We ran TM on rhombohedral CN7Ti7V (R3m) and found that its density of electronic states g(E) within roughly 0.4 eV on either side of the Fermi level is 0.437 states/eV per atom.

When an antimony-on-tin substitution (Sb_Sn) in tetragonal BaGaPtSn2 (I4mm) (25% Sb substitution) is calculated with DFT-LDA, the density of electronic states g(E) within roughly 0.4 eV on either side of the Fermi level is 0.332 states/eV per atom.

When a neutral silicon-on-germanium antisite (Si_Ge) (site 2 of 8) in monoclinic Ge4SiSn (Pm) (24-atom supercell) is calculated with r2SCAN meta-GGA, the density of electronic states g(E) within roughly 0.4 eV on either side of the Fermi level is 0.041 states/eV per atom.

When monoclinic NiPt (P2/m) is calculated with HSE06 hybrid DFT, the density of electronic states g(E) within roughly 0.4 eV on either side of the Fermi level is 0.342 states/eV per atom, the DOS spin polarization near EF is -19.95 % and the largest local spin magnetic moment μ_spin is 1.291 μB. Measurements on Ni0.5Pt0.5 (alloy, Fm-3m) find an ordered moment of 0.28 μB (for Ni, magnetic diffuse neutron scattering).

When a hafnium-on-tungsten substitution (Hf_W) (site 2 of 2) in hexagonal C7Mo3W4 (P-6m2) (8.33% Hf substitution) is calculated with DFT (PBEsol), the density of electronic states g(E) within roughly 0.4 eV on either side of the Fermi level is 0.247 states/eV per atom.

We ran LAK on a neutral vacancy on the platinum sublattice (V_Pt) (next to 3 La and 6 Sn) in trigonal LaPtSn (P31m) (27-atom supercell) and found that its density of electronic states g(E) within roughly 0.4 eV on either side of the Fermi level is 0.398 states/eV per atom.

When a neutral Nb-on-Ta antisite in TiTaNbRu3 (P4mm) (24-atom cell) is calculated with r²SCAN+SOC, the density of electronic states g(E) within roughly 0.4 eV on either side of the Fermi level is 0.709 states/eV per atom.

When A-site-ordered perovskite Cu3Fe4O12Sr is calculated with DFT (PBEsol), the density of electronic states g(E) within roughly 0.4 eV on either side of the Fermi level is 0.518 states/eV per atom, the DOS spin polarization near EF is -18.24 % and the largest local spin magnetic moment μ_spin is 2.144 μB.

We ran DFT (PBEsol) on a neutral vacancy on the barium sublattice (V_Ba) in tetragonal Ag4BaPd2 (I4/mmm) (28-atom supercell) and found that its density of electronic states g(E) within roughly 0.4 eV on either side of the Fermi level is 0.393 states/eV per atom.

We ran r2SCAN meta-GGA on an oxygen-on-nitrogen substitution (O_N) in hexagonal AsN2SbTi4 (P-6m2) (substitution level 1/8) and found that its density of electronic states g(E) within roughly 0.4 eV on either side of the Fermi level is 0.484 states/eV per atom.

When a cadmium-on-zinc substitution (Cd_Zn) (next to 2 Ni and 7 Zn) in orthorhombic NiZn6 (Cmcm) (substitution level 1/24) is calculated with HSE06 hybrid DFT, the density of electronic states g(E) within roughly 0.4 eV on either side of the Fermi level is 0.214 states/eV per atom.

When a titanium-on-niobium substitution (Ti_Nb) in A15 AlNb3 (Pm-3n) (substitution level 1/24) is calculated with DFT (PBEsol), the density of electronic states g(E) within roughly 0.4 eV on either side of the Fermi level is 1.254 states/eV per atom.